At the PBE+D3(BJ) level, monoclinic ordered PtS0.5Se1.5 in Cm shows a calculated band-gap energy of 0.00 eV. At the HSE level, tetragonal InGa2As3 in I-4m2 shows a calculated band-gap energy of 0.90 eV. At the HSE level, GaP (lattice parameters set to InP values) shows a calculated band-gap energy of 0.36 eV. In the lab, unstrained GaP (cubic, F-43m) shows a band gap of 2.26 eV (300 K). According to HSE, orthorhombic LaTiNO2 in Pmma (at p = 15 GPa) has a calculated band-gap energy of 1.72 eV. According to GGA-PBEsol, cubic FeCo in Pm-3m (lattice parameters set to FePd values) has a calculated band-gap energy of 0.00 eV. In the lab, unstrained FeCo (phase not stated) shows a band gap of 0 eV (metallic, no gap). At the GGA-PBEsol level, rhombohedral ordered ZnGa1.5Al0.5O4 in R-3m (-1.5% biaxial strain parallel to (0001)) shows a calculated band-gap energy of 2.86 eV. According to r²SCAN, cubic Lu2AgTl in Fm-3m (at p = 3 GPa) has a calculated band-gap energy of 0.00 eV. At the PBE0@PBE level, rock salt RbBr in Fm-3m (+2% biaxial strain parallel to (001)) shows a calculated band-gap energy of 6.15 eV. In the lab, unstrained RbBr (Fm-3m) shows a band gap of 7.7 eV (single crystal). According to PBE+D3(BJ), orthorhombic ordered PbHgSe0.5S0.5Te in Pmm2 (lattice parameters set to Cd2Hg2SeSTe2 values) has a calculated band-gap energy of 0.00 eV. At the revPBE level, Cd3SnTe4 in P4/mmm (on the lattice of Pb3SnTe4) shows a calculated band-gap energy of 0.00 eV. At the PBE+D3(BJ) level, monoclinic ordered MoS0.25Se1.75 in Pm (+3% (001) biaxial strain, out-of-plane dimension fixed) shows a calculated band-gap energy of 0.56 eV. At the HSE06@PBE level, KAs4O6I in P6/mmm (+1.5% biaxial strain in the (0001) plane) shows a calculated band-gap energy of 3.08 eV. At the TPSS level, B2 TiNi in Pm-3m (at 9 GPa) shows a calculated band-gap energy of 0.00 eV. In the lab, TiNi (austenite, Pm-3m) at ambient pressure shows a band gap of 0 eV (metallic, no gap). At the GGA-PBEsol level, rhombohedral ordered Mg0.5Cd0.5SnO3 in R3 (-1% biaxial strain parallel to (0001)) shows a calculated band-gap energy of 1.80 eV. According to GGA-PBEsol, tetragonal ordered CoSi0.5Ge0.5 in P4/mmm has a calculated band-gap energy of 0.00 eV. According to HSE06@PBE, Al2PAs in P3m1 (+2% uniaxial strain along [0001]) has a calculated band-gap energy of 1.83 eV. According to PBE+D3(BJ), AsSbSeTe2 in P21/m has a calculated band-gap energy of 0.00 eV. According to GGA-PBE, orthorhombic Na5LiS6 in Amm2 has a calculated band-gap energy of 0.71 eV. At the PBE+D3 level, SnCO4 in P21 shows a calculated band-gap energy of 1.52 eV. According to GGA-PBE, monoclinic AgCu5Sn2 in Pm (-1% biaxial strain parallel to (010)) has a calculated band-gap energy of 0.00 eV. According to r²SCAN, triclinic Ga2ScAlO6 in P1 (+1.5% (100) biaxial strain, out-of-plane dimension fixed) has a calculated band-gap energy of 3.59 eV. According to GW (G0W0 from PBE), stishovite (SiO2) has a calculated band-gap energy of 8.17 eV. Experimentally, it has an optical gap of 8.75 eV (single crystal, 290 K, optical absorption threshold). At the GGA-PBEsol level, monoclinic YGaAl2N4 in C2/m (under uniaxial strain of -0.5% in the [100] direction) shows a calculated band-gap energy of 1.80 eV. According to GGA-PBE, trigonal K2As2SnS6 in P-3 (under uniaxial strain of +1.5% in the [11-20] direction) has a calculated band-gap energy of 1.26 eV. As measured, unstrained K2As2SnS6 (P-3) has a band gap of 1.89 eV (powder, diffuse reflectance).